Calculated properties

At the GGA-PBE level, an atomically thin sheet of titanium diselenide (in the SnSe$_{2}$ lattice) shows a VBM depth below vacuum of 5.74 eV.
According to GGA-PBE, CoNiF$_{4}$ (space group Cmmm, no. 65) has a ΔE$_{f}$ of -1.69 eV atom⁻¹.
At the GGA-PBE level, Ruddlesden-Popper Sr2ZrO4 (space group I4/mmm) shows a calculated density of 4.974 g cm⁻³, an average distance from each atom to its closest neighbor of 2.180 Å, a lattice constant a of 4.150 Å, a lattice parameter c of 12.81 Å and a mean Zr-site bond distance (CN = 6) of 2.090 Å.
At the PBE+D3(BJ) level, antimony telluride (space group R-3m, no. 166) (-1.5% [11-20] uniaxial strain) shows an E$_{strain}$ of 1.162 meV/atom and a uniaxial tensile stress (negative in compression) of -0.785 GPa.
Measurements on unstrained AlN (zincblende, F-43m) find a band gap of 5.4 eV (0 K). According to GW (G0W0 from PBE), zinc-blende aluminum nitride (+0.75% [111] uniaxial strain) has a calculated energy band gap of 4.68 eV.
According to PW91, Ni$_{6}$SbSe$_{2}$ (space group I4mm, no. 107) has a density of states within about 0.2 eV of the Fermi energy of 0.807 states/eV per atom.
According to GW (G0W0 from PBE), ScAl$_{3}$O$_{6}$ (space group P-3m1, no. 164) has a calculated energy band gap of 6.49 eV.
At the GGA-PBEsol level, Mn$_{2}$CuAl (space group Pmmm, no. 47) (sheared by +0.75% between the [010] and [100] axes) shows an average distance from each atom to its closest neighbor of 2.561 Å, a shortest Cu–neighbor distance in the first coordination shell of 2.556 Å and a longest Cu–X distance (X = first-shell neighbor) of 2.679 Å.
At the HSE03 level, Sr2AlNbO6 (space group P4/mmm) (on the lattice of Sr2ScNbO6) shows a calculated energy band gap of 1.73 eV.
In the lab, unstrained LuIr (Pm-3m) shows a volume of 18.46 Å³/atom (diffraction). At the PET-OMat-S (machine-learned potential) level, CsCl-type LuIr (-0.5% (001) biaxial strain) shows a cell volume per atom of 18.8 Å³/atom.
In experiments on unstrained NiS (R3m), the highest zone-centre phonon is 370 cm⁻¹ (Raman). At the RPBE level, α-nickel(II) sulfide (-1% (0001) biaxial strain) (remark: without LO-TO splitting) shows a highest-frequency Γ mode without LO–TO splitting of 284 1/cm.
When Ta2O5 (phase not stated) is measured, the formation enthalpy is -2090 kJ/mol (298 K). According to GGA-PBE, tantalum pentoxide (space group Cmmm, no. 65) has a ΔE$_{f}$ of -2.92 eV atom⁻¹.
According to r²SCAN, Li$_{8}$S$_{3}$O (space group Pm-3m, no. 221) has an electron band mass of 0.46 m0.
According to MACE-MPA-0 (machine-learned potential), ScIr6AsP3 (space group P-6) has a cell volume per atom of 15.1 Å³/atom.
According to PET-OMat-S (machine-learned potential), Ba$_{3}$Zr$_{2}$SnO$_{9}$ (space group P4/mmm, no. 123) (at p = 3 GPa) has a cell volume per atom of 14.7 Å³/atom.
According to GGA-PBEsol, Li2PbSi (space group P63/mmc) (at 1 GPa) has a cell volume per atom of 21.1 Å³/atom.